First-principles data

We ran HSE on a (11$\bar{2}$0) slab of F$_{6}$Ni$_{2}$Sr in P$\bar{3}$1m, #162 (thickness t = 5.2 Å) and found that its calculated energy gap is 5.34 eV.

In experiments on Mn3P (I-4), the band gap is 0 eV (a metal, no gap). When Mn$_{3}$P in I$\bar{4}$, #82 is calculated with r²SCAN, the calculated energy gap is 0.00 eV.

When Ti3Cr5 in Im-3m is calculated with DFT-LDA, the calculated energy gap is 0.00 eV.

We ran mBEEF on BaLaAgO4 in I4mm and found that its calculated energy gap is 0.00 eV.

Experimentally, AgAlSe2 (I-42d) has a band gap of 2.55 eV. When chalcopyrite AgAlSe2 in I-42d is calculated with B1WC, the calculated energy gap is 2.22 eV.

When Ag$_{2}$GeMgO$_{4}$ in I$\bar{4}$, #82 is calculated with HSE, the calculated energy gap is 1.97 eV.

When Ta$_{2}$W$_{3}$ in R$\bar{3}$m, #166 is calculated with HSE, the calculated energy gap is 0.00 eV.

When the (100) surface of YAgSi in Pnma (14.1 Å film) is calculated with r²SCAN, the calculated energy gap is 0.00 eV.

When Mo$_{2}$RuV$_{3}$ in Cmmm, #65 is calculated with HSE, the calculated energy gap is 0.00 eV.

Experiment gives BiSeI (Pnma) a band gap of 1.31 eV (single crystal, optical measurement). When BiSeI in Pnma is calculated with HSE06@PBE, the calculated energy gap is 2.24 eV.

We ran HSE on Fe$_{2}$Mn$_{2}$Ni in Cm, #8 and found that its calculated energy gap is 0.00 eV.

We ran r²SCAN on a (11$\bar{2}$0) slab of AlCuZr in P$\bar{6}$m2, #187 (thickness t = 4.2 Å) and found that its calculated energy gap is 0.00 eV.

We ran HSE on AlAs$_{3}$Ga$_{4}$N$_{2}$ in Cm, #8 and found that its calculated energy gap is 0.00 eV.

We ran HSE on a (100) slab of CrV$_{8}$ in I4/mmm, #139 (thickness t = 4.4 Å) and found that its calculated energy gap is 0.00 eV.

We ran HISS on CaMgS2 in Cmcm and found that its calculated energy gap is 4.51 eV.

We ran HSE12+SOC on AgPtSc in P2$_{1}$/m, #11 and found that its calculated energy gap is 0.00 eV.

When RuSc$_{2}$Zn$_{2}$ in I4/mmm, #139 is calculated with r²SCAN, the calculated energy gap is 0.00 eV.

When the (11-20) surface of CoCu in R-3m (6.2 Å film) is calculated with r²SCAN, the calculated energy gap is 0.00 eV.

We ran HSE on pyroxene CoGe$_{2}$O$_{6}$Sr and found that its calculated energy gap is 3.54 eV.

When GeHfV in P4/nmm, #129 is calculated with GGA-PBEsol, the calculated energy gap is 0.00 eV.

When a (11$\bar{2}$0) slab of BeNaSb in P6$_{3}$/mmc, #194 (thickness t = 6.2 Å) is calculated with GGA-PBEsol, the calculated energy gap is 0.81 eV.

We ran mBEEF on AsCdCs$_{2}$K$_{2}$P in R3m, #160 and found that its calculated energy gap is 1.16 eV.

In experiments on bulk KBiS2 (R-3m), the band gap is 1.55 eV (powder, diffuse reflectance). When a (10$\bar{1}$0) slab of potassium bismuth disulfide in P$\bar{3}$m1, #164 (thickness t = 10.5 Å) is calculated with sX-LDA, the calculated energy gap is 1.87 eV.

We ran GGA-PBEsol on Ba3Si2As4 in C2/c and found that its calculated energy gap is 0.70 eV.